At the PBE+D3(BJ) level, In3TeSeS in #8 shows an orientationally averaged effective hole mass (harmonic average) of 0.220 m_e, a Hill shear modulus of 13.35 GPa, a Young's modulus E in the Hill approximation of 33.56 GPa and a Poisson's ratio (Voigt–Reuss–Hill average) of 0.257. At the LAK level, high quartz (silica) (+1% [11-20] uniaxial strain) shows a theoretical smallest direct gap of 6.225 eV. When unstrained SiO2 (P42/mnm) is measured, the optical gap is 8.75 eV (single crystal, 290 K, optical absorption threshold). At the rigid-ion Morse (force field) level, ordered Mg0.5Zn0.5O in #156 (-1% (10-10) biaxial strain) shows a cell volume per atom of 11.8 A^3/atom. According to DFT (PBE), CuMn2InTe4 in #121 has a cell volume per atom of 30.7 A^3/atom. At the HSEsol level, a freestanding sheet of Ti4S4Te3Se (remark: doubtful) shows an ionization potential of 4.80 eV. According to DFT (PBEsol), cubic barium stannate has a theoretical energy band gap of 1.06 eV. As measured, it has a band gap of 3.1 eV (perovskite). According to PET-OMat-S (machine-learned potential), Hf2TiVN4 in #99 has a compression modulus of 246 GPa. According to DFT-LDA, ordered Ge0.75Si1.25C in #6 has a mean density of states in a window of roughly ±0.4 eV centred on EF of 0.172 states/eV per atom. According to r2SCAN meta-GGA, RuAsP in #31 has a Hill shear modulus of 133.6 GPa, a Young's modulus E in the Hill approximation of 321.5 GPa, a Poisson's ratio (Voigt–Reuss–Hill average) of 0.203, a speed of sound (longitudinal, polycrystalline) of 7.009 km s⁻¹ and an aggregate shear-wave velocity VS of 4.278 km s⁻¹. At the SevenNet-l3i5 (machine-learned potential) level, VMoCo2Si2 in P-4m2 shows an elastic tensor component C44 of 46.86 GPa, a Poisson's ratio (Voigt–Reuss–Hill average) of 0.386, a speed of sound (longitudinal, polycrystalline) of 6.306 km s⁻¹, an aggregate shear-wave velocity VS of 2.722 km s⁻¹ and a Debye temperature from elastic constants of 381.6 K. According to DFT (PBEsol), LaFe4Sb12 in #204 has a lattice parameter along the a axis of 9.060 angstrom, a calculated density of 8.143 g/cm3, a ⟨dNN⟩ of 2.569 angstrom, a shortest Fe–neighbor distance in the first coordination shell of 2.518 angstrom and a maximum distance from Fe to its first-shell neighbors of 2.518 angstrom. Measurements on it find a = 9.139 Å. At the HSE06 hybrid DFT level, bismuth antimonide in #186 shows a theoretical energy band gap of 0.00 eV. According to DFT (PBEsol), ScAlO3 in R3 (R3 order with 62% unlike pairs) has a ΔHf of -3.30 eV atom⁻¹. According to PBE+U, CaCoCO4 in #37 has a cell volume per atom of 14.3 A^3/atom. At the PBE+D3(BJ) level, ordered AlSe0.75S0.25 in #6 (remark: without LO-TO splitting) shows a highest optical phonon frequency at Γ of 470 cm^-1. According to DFT (PBEsol), zinc-blende indium phosphide in #216 (biaxially strained by +2.4% in the (001) plane, cell otherwise fixed) has a ⟨dNN⟩ of 2.586 angstrom, a shortest P–neighbor distance in the first coordination shell of 2.586 angstrom and a maximum distance from P to its first-shell neighbors of 2.586 angstrom.